Crystal & Space group & Functional & Result & measured \\
\hline
Lu$_{3}$SbSe$_{6}$ & C2/c & r2SCAN+rVV10 & ρ$_{calc}$ 6.81 g/cm3; ΔE vs. competing phases 20 meV/atom; E$_{coh}$ 4.90 eV per atom & - \\
rock-salt AgBr & Fm-3m & r²SCAN & volume per atom 24.2 A^3/atom & volume 24.07 Å³/atom (diffraction) \\
(001) AgCuZnBr$_{4}$ surface & I$\bar{4}$ & the study of adsorption in HSE06+D4 (starting from r2SCAN's structures) & E$_{ads}$ of CO (HSE06+D4) -0.72 eV & - \\
Ti$_{3}$As$_{4}$Se$_{2}$S$_{4}$ & P$\bar{3}$m1 & r²SCAN & enthalpy of formation -0.99 eV per atom & - \\
Zr$_{5}$Ge$_{3}$ & P6$_{3}$/mcm & r²SCAN & volume per atom 19.9 A^3/atom & - \\
Nb$_{2}$CSe$_{2}$ & P3m1 & r2SCAN+rVV10 & ρ$_{calc}$ 6.84 g/cm3; ΔE vs. competing phases -58 meV/atom; E$_{coh}$ 6.26 eV per atom; Fermi-level density of states 0.03 per eV per atom & - \\
FeGe2 & I4/mcm & r²SCAN & computed VBM–CBM gap 0.00 eV & band gap 0 eV (metallic, no gap) \\
(001) MgAu$_{8}$ surface & C2/m & r²SCAN & E$_{surf}$ 0.80 J m⁻² & - \\
NbIO$_{6}$ & P312 & HSE & computed VBM–CBM gap 3.05 eV & - \\
CsCl-type LuPd & Pm-3m & GGA-PBE & ρ$_{calc}$ 11.42 g/cm3; ΔE vs. competing phases 8 meV/atom; E$_{coh}$ 4.85 eV per atom; Fermi-level density of states 0.56 per eV per atom & - \\
NiCuAl$_{4}$ & P4/mmm & r²SCAN & enthalpy of formation -0.34 eV per atom & - \\
WC/HfO$_{2}$ (3 nm)/SiO$_{2}$ (0.5 nm) with 2 Y in the cap plane and 2 Ta in the contact plane & - & Tsu-Esaki tunnelling with the PBEsol/HSE06 barrier and PBEsol band mass & log10 of the gate leakage J$_{leak}$ -10.1 A/cm² & - \\